Calculated properties

crystal & space group & case & theory & volume per atom [Å³/atom] & experiment \\
\hline
Gd₂CuO₄ (gadolinium cuprate) & I4/mmm & - & PBEsol & 13 & volume 12.85 Å³/atom (diffraction) \\
HfSnPtSe6 & P3m1 & - & r²SCAN+D3(BJ) & 24 & - \\
YSc₅SiSe₃S₂ & Cm & - & r²SCAN & 20 & - \\
Ba₂Pb₄TiO₈ & I4/mmm & - & PBEsol & 18 & - \\
Ir₈Co & I4/mmm & - & PBEsol & 14 & - \\
Zn₅Ir₆Al & Immm & - & HSE06 & 14 & - \\
In₄AlN₄Sb & R3m & (0001) biaxial strain, ε = -1% & r²SCAN & 17 & - \\
NiAuPd₃Ag & P-6m2 & - & PBEsol & 15 & - \\
BeAs₂ & C2/c & under 8 GPa pressure & PET-OMAD-S (machine-learned potential) & 17 & - \\
V₂W₂C₃ & C2/m & - & PBEsol & 10 & - \\
Ba4PTe2Br & I4/mmm & - & MS-B86bl & 42 & - \\
Au₂AsSe & R-3m & - & r²SCAN & 20 & - \\
NbPt6Ga & P4/mmm & - & PBEsol & 15 & - \\
Fe₂Pt₃Ni₂ & Cm & (010) biaxial strain, ε = -2% & PET-OMat-S (machine-learned potential) & 13 & - \\
Nb₄Cu₃ & P6/mmm & - & r²SCAN & 15 & - \\
Mg2LuWO6 & R3 & - & PBEsol & 11 & - \\